DFT results

Calculations on TiPt<sub>3</sub>S<sub>8</sub> (titanium platinum sulfide) in P-3m1 with HSE06+D3(BJ) yield a theoretical electronic band gap of 0.23 eV.
With SCAN, we obtain for Ca<sub>2</sub>RuN<sub>2</sub> (calcium ruthenium nitride) in I4/mmm a theoretical electronic band gap of 0.00 eV.
With HSE12s, we obtain for intermetallic Ru<sub>5</sub>Al in P-62m (in the unit cell of Cu<sub>5</sub>Al) a theoretical electronic band gap of 0.00 eV.
With optB86b-vdW, we obtain for thortveitite (Sc<sub>2</sub>Si<sub>2</sub>O<sub>7</sub>) a theoretical electronic band gap of 4.38 eV.
Calculations on intermetallic Sr<sub>2</sub>AuZn in R3m with PBEsol yield a theoretical electronic band gap of 0.00 eV.
With rev-vdW-DF2, we obtain for intermetallic Ta<sub>5</sub>Nb in Cmmm a theoretical electronic band gap of 0.00 eV.
Calculations on PdSbAs in Pmn2<sub>1</sub> ((001) in-plane biaxial strain of +1.6%) with r2SCAN+SOC yield a theoretical electronic band gap of 0.00 eV.
Measurements on unstrained RuSi (P213) find a band gap of 0.31 eV (activated resistivity). With HSE06, we obtain for FeSi-type RuSi in P2<sub>1</sub>3 ((001) biaxial strain, ε<sub>∥</sub> = +2.25%, ε<sub>⊥</sub> = 0) a theoretical electronic band gap of 0.66 eV.
With evGW0@r2SCAN, we obtain for Mg2HgSeTe2 in P1 a theoretical electronic band gap of 2.24 eV.
As measured, unstrained InSb (cubic, F-43m) has a band gap of 0.18 eV (300 K). Calculations on zincblende InSb (uniaxially strained by +3.6% along [110], zero transverse strain) with HISS+SOC yield a theoretical electronic band gap of 0.20 eV.
Calculations on ordered In<sub>0.6</sub>Al<sub>0.4</sub>As<sub>0.2</sub>Sb<sub>0.8</sub> in R3m with HSE06 yield a theoretical electronic band gap of 0.31 eV.
When unstrained SnSe2 (P-3m1) is measured, the band gap is 1.21 eV (300 K, piezoreflectance). Calculations on SnSe<sub>2</sub> (tin selenide) in I-42d (ε_[110] = -4.5%, uniaxial) with HSE06 yield a theoretical electronic band gap of 2.24 eV.
With HLE17, we obtain for CuHg2AlTe4 in I-42m a theoretical electronic band gap of 0.63 eV.
Calculations on ZrMoSe<sub>4</sub> (zirconium molybdenum selenide) in C2/m with r2SCAN+SOC yield a theoretical electronic band gap of 0.00 eV.
Calculations on Ga4Al3PAs6 in R3m (on the lattice of In4Al3PAs6) with GW (G₀W₀@r2SCAN) yield a theoretical electronic band gap of 1.06 eV.
With DD-r2SCANH+SOC, we obtain for In<sub>2</sub>PbCl<sub>6</sub> (indium lead chloride) in R3 (in the unit cell of In<sub>2</sub>PbBr<sub>6</sub>) a theoretical electronic band gap of 4.78 eV.